1. MgGe2O5 in C2/c: HSE theoretical largest Eg near the Fermi energy 4.415 eV, theoretical HOMO-LUMO energy gap ΔEHL 4.415 eV
2. NaScP2S6 in Fdd2, I substituting for S (site 2 of 3), 1 in 24: RS-DDH (remark: doubtful) theoretical largest Eg near the Fermi energy 1.980 eV
3. Sn3GeO8 in C222, In substituting for Sn (site 2 of 2), 1 in 9: HSE theoretical largest Eg near the Fermi energy 2.790 eV, theoretical HOMO-LUMO energy gap ΔEHL 0.195 eV, M_tot per cell 1 μ_B, maximum site-projected spin moment 0.209 μ_B
4. AgCl6Li2Mn in P1, no. 1, neutral silver-on-lithium antisite (site 2 of 2), cell size N_atoms = 30: HSE12 theoretical largest Eg near the Fermi energy 2.432 eV, theoretical HOMO-LUMO energy gap ΔEHL 1.030 eV, M_tot per cell 12 μ_B, maximum site-projected spin moment 3.994 μ_B
5. Ge4Si3 in I-4m2, no. 119: HSE theoretical largest Eg near the Fermi energy 0.871 eV, theoretical HOMO-LUMO energy gap ΔEHL 0.871 eV
6. Hf3TiS4Se4 in P-3m1, neutral S interstitial, 36-atom cell: HSE06+D3(BJ) theoretical largest Eg near the Fermi energy 0.555 eV, theoretical HOMO-LUMO energy gap ΔEHL 0.555 eV
7. SeSr6Te5 in C2/m, no. 12, iodine replacing tellurium (site 1 of 3), substituted fraction x = 1/15: HSE06+SOC (remark: doubtful: the cells may be in different spin or electronic states, so their differences needn't come from the stated change) theoretical largest Eg near the Fermi energy 2.046 eV
8. Cu2ZnGeTe4 in I-42m, Zr substituting for Zn, 1 in 4: HSE theoretical largest Eg near the Fermi energy 0.323 eV, theoretical HOMO-LUMO energy gap ΔEHL 0.000 eV
9. IrSnSe in P21/c, Bi substituting for Sn, 1 in 12: vdW-DF-C09 theoretical largest Eg near the Fermi energy 0.388 eV, theoretical HOMO-LUMO energy gap ΔEHL 0.000 eV
10. GeS2 (germanium disulfide) in P4_2/nmc, no. 137, lead replacing germanium, substituted fraction x = 1/18: GW (G₀W₀@r²SCAN) theoretical largest Eg near the Fermi energy 1.940 eV, theoretical HOMO-LUMO energy gap ΔEHL 1.940 eV; vs experiment: undoped GeS2 (phase not stated): band gap = 3.4 eV
11. Ga4Al4NP7 in Cm, neutral P vacancy (site 3 of 7), 32-atom cell: HSE (remark: doubtful) theoretical largest Eg near the Fermi energy 0.793 eV, M_tot per cell 0.000 μ_B, maximum site-projected spin moment 0.000 μ_B
12. Ga8S5Se3 in P1, no. 1, chlorine replacing selenium (site 1 of 3), substituted fraction x = 1/6: r²SCAN+rVV10 (remark: doubtful: the moment doesn't fit the electron count, so bands are partly filled on this k-mesh) theoretical largest Eg near the Fermi energy 0.702 eV, theoretical HOMO-LUMO energy gap ΔEHL 0.000 eV
13. C2N2NiS2 in C2/m, no. 12, platinum replacing nickel, substituted fraction x = 1/4: HSE theoretical largest Eg near the Fermi energy 2.345 eV, theoretical HOMO-LUMO energy gap ΔEHL 2.345 eV, M_tot per cell 6 μ_B, maximum site-projected spin moment 1.578 μ_B; vs experiment: undoped C2N2NiS2 (C2/m): band gap = 2.5 eV (powder, diffuse reflectance)
14. SiN2 in Pa-3, Ga substituting for N, 1 in 32: DD-RSH-CAM theoretical largest Eg near the Fermi energy 2.429 eV, theoretical HOMO-LUMO energy gap ΔEHL 2.259 eV, M_tot per cell 2 μ_B, maximum site-projected spin moment 0.155 μ_B
15. SnGeSi2O8 in P2: SCAN+rVV10 theoretical largest Eg near the Fermi energy 3.769 eV, theoretical HOMO-LUMO energy gap ΔEHL 3.769 eV
16. α-Ga4GeO8 in C2/m, no. 12, lead replacing gallium (6-fold site), substituted fraction x = 1/8: HSE theoretical largest Eg near the Fermi energy 2.547 eV, theoretical HOMO-LUMO energy gap ΔEHL 0.000 eV